Calculations on SrCaSb4 in P-1 with DFT (PBEsol) yield an electronic density of states near the Fermi level (within about 0.4 eV) of 0.315 states/eV per atom, a GH of 20.82 GPa, a Young's modulus (Voigt–Reuss–Hill average) of 51.93 GPa, a maximum phonon frequency at Γ (simulation cell) of 175.3 cm⁻¹, a formation energy referenced to the P21/m phases of SrSb2 and CaSb2 of 9.140 meV per atom and an isotropic Poisson ratio (VRH) of 0.247. With DFT (r2SCAN), we obtain for Mg3Cu3Ge in R-3m an electronic density of states near the Fermi level (within about 0.2 eV) of 0.315 states/eV per atom. With DFT (r2SCAN), we obtain for rutile-type ruthenium oxide (+1.5% uniaxial strain along [100], other dimensions held) a nearest-neighbor distance averaged over all atoms of 1.947 angstrom, a distance from ruthenium to the closest atom in its first coordination shell of 1.947 angstrom and a largest Ru–ligand distance in the first coordination shell of 1.991 angstrom. With evGW0@r2SCAN, we obtain for Y5InN6 in P2/m (+1.6% biaxial strain in the (010) plane) a computed minimum vertical band gap of 1.218 eV. Calculations on Ruddlesden-Popper Ba2SnO4 in I4/mmm (+3% uniaxial strain along [100]) with evGW0@r2SCAN yield a computed minimum vertical band gap of 5.054 eV. Calculations on CdAsS2Br in C2/m with DFT (PBEsol) yield a hole effective mass mh* harmonically averaged over directions of 0.808 m₀. With LDA (VWN), we obtain for Ti4SiC3 in Pm-3m an electronic density of states near the Fermi level (within about 0.4 eV) of 0.215 states/eV per atom. Calculations on Al2NP in Pmc2_1 (-3% biaxial strain in the (010) plane, other dimensions held) with DFT (r2SCAN) yield a ΔE vs. the undeformed cell of 27.96 meV per atom and a half-trace of the in-plane stress tensor (compression negative) of -10.60 GPa. Calculations on MgCd2S2Se in I-4m2 (+2.4% biaxial strain in the (001) plane) with DFT-LDA yield a volume of 24.4 A^3/atom. Calculations on K2BaTa2O7 in I4/mmm with MACE-MPA-0 (machine-learned potential) yield a volume of 15.3 A^3/atom. With PET-OMAD-S (machine-learned potential), we obtain for Ca3Zn2Ga in P4/mmm (+0.5% biaxial strain in the (100) plane) a volume of 23.7 A^3/atom. With DFT (r2SCAN), we obtain for D019 WIr3 an electronic density of states near the Fermi level (within about 0.4 eV) of 0.537 states/eV per atom. With DFT (r2SCAN), we obtain for Hf2Nb2CN2 in Imm2 a volume of 12.9 A^3/atom. Calculations on SrRuP in P4/nmm (-2.4% biaxial strain in the (001) plane) with SevenNet-0 (machine-learned potential) (remark: without LO-TO splitting) yield a top zone-centre optical mode of 355 cm⁻¹. With DFT (PBEsol), we obtain for kesterite-type CZTSe (+1% biaxial strain in the (001) plane) (remark: without LO-TO splitting) a top zone-centre optical mode of 219 cm⁻¹. In the lab, unstrained Cu2ZnSnSe4 (I-4) shows a highest zone-centre phonon of 236 cm⁻¹ (powder, Raman). With DFT (r2SCAN), we obtain for NbRuIrCo in Pmmm (-0.8% biaxial strain in the (001) plane) an electronic density of states near the Fermi level (within about 0.2 eV) of 0.780 states/eV per atom, an average Fermi velocity of 4.264 10⁵ m/s, a ΔE vs. the undeformed cell of 2.618 meV per atom and a half-trace of the in-plane stress tensor (compression negative) of -3.848 GPa.